{"formula": "Zr₃IrNi₂Zn₃", "sg": "P6̄2m, hexagonal", "xc": "MACE-MPA-0 (machine-learned potential)", "volume [A^3/atom]": 16.4}
{"formula": "AgCuVSO₃", "sg": "P1, triclinic", "xc": "HSE", "volume [A^3/atom]": 16.3}
{"formula": "IrNiSi₂", "sg": "Pmm2, orthorhombic", "xc": "optB88-vdW", "volume [A^3/atom]": 13.0}
{"formula": "HSbS₂", "sg": "C2/m, monoclinic", "xc": "rVV10", "volume [A^3/atom]": 21.6}
{"formula": "Pb3Ta2O8", "sg": "R-3m", "xc": "MACE-MPA-0 (machine-learned potential)", "volume [A^3/atom]": 16.8}
{"formula": "WSSe", "sg": "P-3m1", "xc": "DFT-LDA", "volume [A^3/atom]": 18.4}
{"formula": "CdIn₂GeN₄", "sg": "I4̄2m, tetragonal", "xc": "r²SCAN", "volume [A^3/atom]": 14.3}
{"formula": "W2AuPd3", "sg": "Pmm2", "xc": "EAM (force field)", "volume [A^3/atom]": 16.5}
{"formula": "Ga₄Al₂N₄SbP", "sg": "Cm, monoclinic", "case": "+3% biaxial strain in the (100) plane", "xc": "SOGGA", "volume [A^3/atom]": 14.6}
{"formula": "AgTlSe", "sg": "Pnma, orthorhombic", "experiment": "volume = 25.11 Å³/atom (diffraction)", "xc": "r²SCAN", "volume [A^3/atom]": 24.8}
{"formula": "ZrWC", "sg": "P6̄2m, hexagonal", "xc": "r²SCAN", "volume [A^3/atom]": 13.4}
{"formula": "Ba₂ZrTiSe₆", "sg": "Fm3̄m, cubic", "xc": "TM", "volume [A^3/atom]": 26.9}
{"formula": "LaAg2Al", "sg": "Fm-3m", "xc": "GGA-PBEsol", "volume [A^3/atom]": 21.3}
{"formula": "1T-niobium diselenide", "sg": "P3̄m1, trigonal", "experiment": "NbSe2 (P-6m2): volume = 22.24 Å³/atom (diffraction)", "xc": "DFT-LDA", "volume [A^3/atom]": 20.1}
{"formula": "B₂CSe", "sg": "I4̄2d, tetragonal", "xc": "GGA-PBEsol", "volume [A^3/atom]": 9.7}
{"formula": "ZrTi₃Ta₄Si₄", "sg": "Amm2, orthorhombic", "xc": "r2SCAN+SOC", "volume [A^3/atom]": 17.0}
{"formula": "sinoite (disilicon dinitride oxide)", "case": "+0.8% biaxial strain in the (100) plane", "experiment": "unstrained Si2N2O (Cmc21): volume = 11.82 Å³/atom (diffraction)", "xc": "r2SCAN+D3(BJ)-ATM", "volume [A^3/atom]": 11.9}
{"formula": "Hg₂SeTe", "sg": "R3m, rhombohedral", "xc": "SG4", "volume [A^3/atom]": 31.7}
{"formula": "La₂NbAsO₈", "sg": "I4̄m2, tetragonal", "case": "+1% biaxial strain in the (100) plane", "xc": "MACE-MPA-0 (machine-learned potential)", "volume [A^3/atom]": 16.4}
{"formula": "Ga₂AlBP₄", "sg": "Amm2, orthorhombic", "case": "-1.5% uniaxial strain along [010]", "xc": "GGA-PBEsol", "volume [A^3/atom]": 17.8}
{"formula": "Mg2CuGaS4", "sg": "I-42m", "xc": "r²SCAN", "volume [A^3/atom]": 20.6}
{"formula": "Y2Ag2Se3S", "sg": "Cm", "case": "at 2 GPa", "xc": "MACE-MPA-0 (machine-learned potential)", "volume [A^3/atom]": 24.8}
{"formula": "Nb₅Ti", "sg": "C2/m, monoclinic", "xc": "HSE", "volume [A^3/atom]": 17.7}
{"formula": "VCr₃B₂", "sg": "Fmm2, orthorhombic", "case": "+0.8% uniaxial strain along [001]", "xc": "r²SCAN", "volume [A^3/atom]": 9.6}